{"formula": "K2CdSiSe4", "sg": "I-4", "xc": "DFT-PBE", "calculated minimum direct energy gap [eV]": 2.002}
{"formula": "antimony selenide (Sb2Se3)", "case": "2D slab", "xc": "DFT (LDA)", "calculated minimum direct energy gap [eV]": 0.857}
{"formula": "HfSnS4", "case": "2D slab, on the lattice of HfSnSe4", "xc": "DFT-PBE", "calculated minimum direct energy gap [eV]": 0.864}
{"formula": "chalcopyrite MgSiSb2", "xc": "DFT (LDA)", "calculated minimum direct energy gap [eV]": 0.854}
{"formula": "Ti4PdPt3Sn4", "sg": "P-43m", "case": "+6.75% shear strain between [110] and [001]", "xc": "DFT (LDA)", "calculated minimum direct energy gap [eV]": 0.501}
{"formula": "Sn3S4Se2", "sg": "Cm", "case": "-2.25% biaxial strain in the (001) plane, other dimensions held", "xc": "HSE06@PBE", "calculated minimum direct energy gap [eV]": 1.638}
{"formula": "GaAl2N3", "sg": "P3m1", "case": "+1.5% shear strain between [11-20] and [1-100]", "xc": "HSE06@PBE", "calculated minimum direct energy gap [eV]": 4.286, "experiment": "GaAl2N3 (alloy, P63mc): band gap = 4.87 eV (film, optical transmittance and reflectance)"}
{"formula": "ordered MoSe1.5Te0.5", "sg": "P3m1", "case": "-3% biaxial strain in the (0001) plane, other dimensions held", "xc": "PBE0", "calculated minimum direct energy gap [eV]": 2.290, "experiment": "MoSe1.5Te0.5 (alloy, P63/mmc): optical gap = 1.42 eV (1 layer, photoluminescence peak)"}
{"formula": "GeSSe", "case": "2D slab", "xc": "hybrid DFT (HSE06)", "calculated minimum direct energy gap [eV]": 1.419}
{"formula": "RbSO2F", "sg": "P21/m", "case": "+2% biaxial strain in the (001) plane", "xc": "HSE06@PBE", "calculated minimum direct energy gap [eV]": 5.760}
{"formula": "Ba3ZrTi2O9", "sg": "Amm2", "case": "-1% biaxial strain in the (001) plane", "xc": "DFT-PBEsol", "calculated minimum direct energy gap [eV]": 2.211}
{"formula": "Li2Sr6SbAsO12", "sg": "R-3", "case": "+1.6% biaxial strain in the (11-20) plane, other dimensions held", "xc": "HSE06@PBE", "calculated minimum direct energy gap [eV]": 4.964}
{"formula": "Ge4S7Se", "sg": "R3m", "case": "on the lattice of Sn4S7Se", "xc": "DFT-PBE", "remark": "doubtful: the gap is so narrow that the bands may be crossed or inverted", "calculated minimum direct energy gap [eV]": 0.153}
{"formula": "cubic perovskite cesium calcium fluoride", "sg": "Pm-3m", "xc": "DFT-PBEsol", "calculated minimum direct energy gap [eV]": 6.767}
{"formula": "GST124 (GeSb2Te4)", "sg": "R3m", "xc": "DFT (r2SCAN)", "calculated minimum direct energy gap [eV]": 0.274}
{"formula": "NaLiS2", "sg": "P3m1", "case": "-0.75% biaxial strain in the (0001) plane", "xc": "HSE06@PBE", "calculated minimum direct energy gap [eV]": 2.207}